formula  space group  system  measured  functional  remark  result
cubic zirconium vanadate  Pa-3  -  optical gap 2.05 eV (ceramic, 298 K, UV-vis absorption)  G0W0 with spin-orbit coupling  -  calculated band gap 4.65 eV
Sc(SH)S  R3m  (01-18) surface  -  r²SCAN  -  surface energy 0.38 J/m²
(221) CsSiAsTe surface  P-43m  -  -  r²SCAN  -  surface energy 0.13 J/m²
ScTi4N4  P-3m1  -  -  r²SCAN  -  density 5.00 g/cm³; energy above competing phases 9 meV/atom; cohesive energy 6.51 eV/atom; states at Fermi level 0.38 per eV per atom
InAlCl4  P212121  -  InAlCl4 (Pnma): volume 29.78 Å³/atom (298 K, diffraction)  r²SCAN  -  volume 30.7 Å³ per atom
Lu2YSiC  Cmcm  -  -  GGA-PBEsol  the magnetic order is undecided  net magnetic moment 0.14 μB per atom
CaGd3Tb4N8  I4/mmm  -  -  r²SCAN  -  formation energy -1.71 eV per atom
(10-1) Sc6As5S surface  C2/m  -  -  r²SCAN  -  adsorption energy of whole H2O in r2SCAN -0.82 eV